DFT results

monoclinic TaAsP (C2/m, #12), (100)-oriented surface, 15.9-Å-thick slab by HSE03 => calculated band gap 0.00 eV
tetragonal VTi₂N₃ (I4/mmm, #139) by r2SCAN => calculated band gap 0.00 eV
Cd5S4Te (I-4m2) by AM05 => calculated band gap 0.56 eV; vs experiment: CdS0.8Te0.2 (alloy, wurtzite, P63mc): optical gap = 2.0 eV (film, direct allowed transition, optical transmission)
orthorhombic SnSi₃Ge₄ (Amm2, #38) by PBE+rVV10L => calculated band gap 0.00 eV
Pb4Sn4S4Te3Se (R3m) by HSE06 (remark: doubtful: the step to a band edge, which was taken from another method's bands, may not hold here) => calculated band gap 0.00 eV
cubic Ti₂SrBaO₆ (Fm3̄m, #225) by PBE => calculated band gap 1.87 eV; vs experiment: Ba0.5Sr0.5TiO3 (alloy, Pm-3m): optical gap = 3.2 eV (film, spin-coated at 8000 rpm on Si, annealed at 850 C, Tauc plot from reflectance)
orthorhombic SnPbS₂ (Amm2, #38), (010)-oriented surface, 10.2-Å-thick slab by r2SCAN => calculated band gap 1.19 eV; vs experiment: bulk SnPbS2 (Pnma): optical gap = 1.05 eV
InAlO3 (R3c) by HSE06@PBE => calculated band gap 3.86 eV
tetragonal Li₄NH (I4₁/a, #88) by PBE0@PBE => calculated band gap 3.75 eV
monoclinic SnGeSb₄Te₈ (Cm, #8), free-standing 2D crystal, 1-layer by PBE+D3(BJ) => calculated band gap 0.24 eV
MgZnO2, (001) film, about 9 Å thick ({100} on the underlying cubic axes) by LDA (VWN) => calculated band gap 1.28 eV
orthorhombic Al₄PAs₂Sb (Pmm2, #25) by HSE03 => calculated band gap 1.23 eV
cubic CdMg₃ (Pm3̄m, #221) by PBE+D3(BJ) => calculated band gap 0.00 eV
galena (PbS) (Fm-3m) by GW (G0W0@PBEsol) => calculated band gap 0.76 eV; vs experiment: band gap = 0.41 eV (powder, diffuse reflectance)
Zr₃Mg, film with its surfaces parallel to the (111) planes, ~10 Å thick by PBEsol => calculated band gap 0.00 eV
monoclinic SnZrS₄ (P2/m, #10) by HSEsol => calculated band gap 0.39 eV
orthorhombic Ga₂InAs₃ (Cmc2₁, #36), (010)-oriented surface, 7.1-Å-thick slab by HSE06@PBE => calculated band gap 1.69 eV
Hf2TiN3 (Immm) by rev-vdW-DF2 => calculated band gap 0.00 eV
orthorhombic Al₂CuRu (Cmme, #67), (110)-oriented surface, 6.4-Å-thick slab by PBEsol => calculated band gap 0.00 eV
CaHCl (P63/mmc) by LDA => calculated band gap 3.36 eV
wurtzite ZnTe (P6₃mc, #186), (101̄0)-oriented surface, 7.4-Å-thick slab by HSE06@PBE => calculated band gap 2.63 eV; vs experiment: ZnTe (P63mc): band gap = 2.3 eV (nanostructure, micro-photoluminescence of single nanowires at room temperature)
alpha-cristobalite SiO₂ (P4₁2₁2, #92), (001)-oriented surface, 7.1-Å-thick slab by PBE => calculated band gap 3.59 eV; vs experiment: bulk SiO2 (phase not stated): band gap = 9.0 eV (300 K)
monoclinic Ni₂PI (Cm, #8), (010)-oriented surface, 3.7-Å-thick slab by PBE => calculated band gap 0.00 eV
pyrite-type PtBi2 (Pa-3), (001) surface, 10.1 Å film by rev-vdW-DF2 => calculated band gap 0.00 eV; vs experiment: bulk PtBi2 (Pa-3): band gap = 0 eV (a metal, no gap)